MgLa2GeO6 in R-3, No. 148, Ta at the La position, 1 out of 6; DD-RSH-CAM; calculated largest energy gap near the Fermi level 4.217 eV; calculated gap between the highest occupied and lowest unoccupied levels 4.217 eV
Fe4Zn3 in I4/mmm, No. 139; GGA-PBEsol; DOS within ~0.2 eV of E_F 0.936 states/eV per atom; spin polarization around the Fermi energy 12.82 %; polycrystalline shear modulus in the Voigt-Reuss-Hill approximation 56.87 GPa; aggregate Young's modulus Y (VRH) 149.2 GPa; elastic stiffness constant C11 156.2 GPa; elastic stiffness constant C12 113.4 GPa
AuCuSn2 in P1, No. 1, Ge at the Sn position (site 3 of 6), 1 out of 12; GGA-PBEsol; DOS within ~0.4 eV of E_F 0.369 states/eV per atom
stannite Cu2ZnSiTe4, Re at the Cu position, 1 out of 10; TM (remark: doubtful: the moment doesn't fit the electron count, so bands are partly filled on this k-mesh); total spin magnetic moment of the cell 1.502 μ_B; maximum spin magnetic moment on a single atom 0.746 μ_B
Sc2Zr2Ag in I4/mmm, No. 139; r²SCAN; calculated bandgap 0.00 eV
chalcopyrite CuInS2 in I-42d; LAK; calculated largest energy gap near the Fermi level 0.667 eV; calculated gap between the highest occupied and lowest unoccupied levels 0.667 eV; vs experiment: band gap 1.5 eV (optical absorption and thermoreflectance)
Ti6PtSn2 in P-62m, No. 189; r²SCAN; a-axis length 7.552 Å; lattice parameter c 3.303 Å
Ti3Mo2Al in P4/mmm, No. 123, (110) surface, t_film = 9.1 Å; optB88-vdW; work function 4.27 eV